Calculated properties

Q: What does r2SCAN meta-GGA give for HfCrAl6 [P4/mmm, #123] (ferromagnetic alignment) (remark: doubtful)?
A: The V/N is 15.8 Å3/atom.

Q: What does DFT (PBEsol) give for HfGe2Si3N8 [Pm, #6]?
A: The V/N is 12.0 Å3/atom.

Task: estimate the PET-OMat-S (machine-learned potential) result for Mg2Co2Ga3 [C2/m, #12].
Answer: V/N 15.7 Å3/atom

Task: estimate the r²SCAN+rVV10 result for GeSbTe3 [R3m, #160] ((0001) in-plane biaxial strain of +1.5%).
Answer: DOS near E_F (about ±0.2 eV) 0.547 states/eV per atom and average in-plane stress (tensile positive) 1.145 GPa

When unstrained CdTiO3 (Pnma) is measured, the band gap is 2.8 eV (powder, diffuse reflectance).
Q: What does M08-SO give for orthorhombic perovskite cadmium titanium oxide [Pnma, #62] (-0.8% uniaxial deformation along [001])?
A: The calculated direct band gap is 7.075 eV and the median energy of optical transitions is 10.99 eV.

Task: estimate the SevenNet-0+D3(BJ) (machine-learned potential) result for Ba2AlNbO6 (barium aluminum niobate) [Fm-3m, #225].
Answer: wavenumber of the lowest-lying optical phonon at the Brillouin zone centre (negative if imaginary) 127.5 cm-1

Measurements on C5H4N2O2 (P21/m) at ambient pressure find a volume of 10.17 Å³/atom (293 K, diffraction).
Q: What does r²SCAN+rVV10 give for C5H4N2O2 [P2_1/m, #11] (under 2 GPa)?
A: The V/N is 8.6 Å3/atom.

Q: What does DFT-LDA give for RhPtAl2 [P4/mmm, #123]?
A: The DOS near E_F (about ±0.2 eV) is 0.265 states/eV per atom and the Fermi velocity averaged over the Fermi surface is 8.236 10⁵ m/s.

Q: What does SOGGA11 give for Li2RuO3 (lithium ruthenate) [C2/m, #12] (remark: doubtful: it includes the strain energy of another functional's geometry)?
A: The formation enthalpy is -1.32 eV atom⁻¹.

Task: estimate the HSE06 hybrid DFT result for TaW5 [C2/m].
Answer: wavenumber of the lowest-lying optical phonon at the Brillouin zone centre (negative if imaginary) 138.6 cm-1

Task: estimate the TM result for Sc4PtCo2Ga [R-3m, #166].
Answer: DOS near E_F (about ±0.2 eV) 0.415 states/eV per atom, spin polarization around the Fermi energy 23.30 % and largest local magnetic moment (spin contribution) 1.290 μ_B

Q: What does MACE-MPA-0 (machine-learned potential) give for Cd5BeS3Te3 [Cm]?
A: The formation enthalpy is -0.53 eV atom⁻¹.

Task: estimate the vdW-DF3-opt1 result for AuAlS2 [I-42d, #122] (remark: without LO-TO splitting).
Answer: top zone-centre optical mode 439 cm-1

Task: estimate the TM result for RuRh4Ni5 [P3m1, #156].
Answer: DOS near E_F (about ±0.2 eV) 1.573 states/eV per atom, spin polarization around the Fermi energy -36.11 % and largest local magnetic moment (spin contribution) 0.783 μ_B

Task: estimate the mBJ result for BaGa4O7 [Pmn21].
Answer: calculated direct band gap 4.795 eV

Task: estimate the r2SCAN meta-GGA result for Co2NiSi2 [R3m, #160].
Answer: density ρ 7.327 g cm⁻³, ⟨d_NN⟩ 2.291 Å, a-axis lattice constant 3.783 Å, lattice constant c 12.76 Å and mean bond length between the Si site and its 14 nearest neighbours 2.555 Å

Q: What does rev-vdW-DF2 give for YAlCl6 [C2, #5] (+2% equibiaxial strain in (001), other strain components zero)?
A: The CBM effective mass is 1.15 mₑ.

Q: What does mBEEF give for LuFeSi [P4/nmm, #129]?
A: The DOS near E_F (about ±0.2 eV) is 0.670 states/eV per atom.

Q: What does PBEsol0 give for KLuO2 [P63/mmc] (at 5 GPa)?
A: The calculated direct band gap is 6.310 eV.

Task: estimate the DSH result for C4H12Br4FeP [F-43m, #216].
Answer: total magnetic moment per atom 0.23 μB per atom

Task: estimate the HSE06 hybrid DFT result for InPbTe2 [P4/mmm, #123].
Answer: calculated energy gap 0.00 eV

Task: estimate the r²SCAN+D3(BJ) result for C6H2Br2N2O [P2_12_12_1, #19] (under 3 GPa) (remark: doubtful).
Answer: hole effective mass (harmonic mean over directions) 8.753 mₑ

Q: What does DFT (PBEsol) give for Ta4FeP [P4/mcc] (+2.4% biaxial strain in the (001) plane, other dimensions held)?
A: The DOS near E_F (about ±0.4 eV) is 0.879 states/eV per atom, the elastic strain energy is 28.71 meV per atom and the average in-plane stress (tensile positive) is 11.92 GPa.

When unstrained UAu2 (P-3m1) is measured, the volume is 20.30 Å³/atom (diffraction).
Task: estimate the SevenNet-l3i5 (machine-learned potential) result for UAu2 [Cmmm, #65] ((001) in-plane biaxial strain of +1%).
Answer: V/N 20.8 Å3/atom